| compound | symmetry | system | method | remark | result | observed |
|---|---|---|---|---|---|---|
| AlGaS2 | I4/mcm | - | MACE-MPA-0 (machine-learned potential) | without LO-TO splitting | highest-frequency Γ mode without LO–TO splitting 461 1/cm | - |
| PdCo7 | P-6m2 | - | MEAM (force field) | - | K0 242 GPa | - |
| Ni7PdPtFe3 | Pmm2 | - | r²SCAN | - | a-axis length 3.604 Å; unit-cell edge length b 3.615 Å; c lattice constant 10.81 Å; D_calc 10.37 g/cm³; mean nearest-neighbor separation 2.516 Å | - |
| AlTi4C2S | P-6m2 | - | r²SCAN | - | average DOS within approximately ±0.2 eV of the Fermi level 0.269 states/eV per atom | - |
| GeSiO3 | Pm-3m | - | rev-vdW-DF2+U | - | cell volume per atom 9 Å³ per atom | - |
| chalcopyrite ZnSiAs2 | - | - | HSE | - | cell volume per atom 22 Å³ per atom | - |
| CrW3Ta2N6 | C2/m | - | r²SCAN | - | a-axis length 14.76 Å; unit-cell edge length b 2.857 Å; c lattice constant 5.721 Å; D_calc 14.45 g/cm³; mean nearest-neighbor separation 2.150 Å; lattice parameter β (conventional cell) 90.04 ° | - |
| In6Se5 | C2/m | - | PET-MAD-S 1.6 (machine-learned potential) | - | formation energy from the elements -0.4 eV/atom | - |
| tetragonal GeO2 | - | - | rigid-ion Morse (force field) | - | cell volume per atom 9 Å³ per atom | volume = 9.26 Å³/atom (diffraction) |
| CoIn3Ni4 | P4/mmm | - | PET-OMat-S (machine-learned potential) | - | VRH shear modulus G 35.49 GPa; VRH Young's modulus 97.34 GPa; elastic constant C11 141.8 GPa; elastic constant C12 124.0 GPa; elastic constant C13 112.5 GPa; elastic constant C33 154.0 GPa | - |
| CoPd2NbSi4 | Pm | - | DFT-LDA | - | average DOS within approximately ±0.2 eV of the Fermi level 0.381 states/eV per atom | - |
| Mo2Sr3Se7 | I4/mmm | - | GGA-PBEsol | - | total magnetic moment per atom 0.2 μB/atom | - |
| Mn6Mo3CrV2 | I4mm | under 6 GPa | GGA-PBEsol | - | theoretical Eg 0.0 eV | - |
| Al5PtNi2 | I4/mmm | - | HISS | - | elastic constant C33 186.9 GPa; elastic constant C44 84.48 GPa; polycrystalline Poisson's ratio ν (Hill average) 0.323; longitudinal wave speed cL in a polycrystal 5.944 km/s; speed of sound (shear waves, polycrystal) 3.038 km/s; Debye temperature ΘD from the average sound velocity 429.6 K | - |
| NiAgI4 | C2 | - | r²SCAN | - | largest on-site spin moment 1.383 μB | - |
| GaIrCaSrO6 | Cm | under uniaxial strain of +1% in the [001] direction | SevenNet-l3i5 (machine-learned potential) | - | total energy per atom referenced to zero strain 0.702 meV per atom; σ (uniaxial, tension positive) 1.873 GPa | - |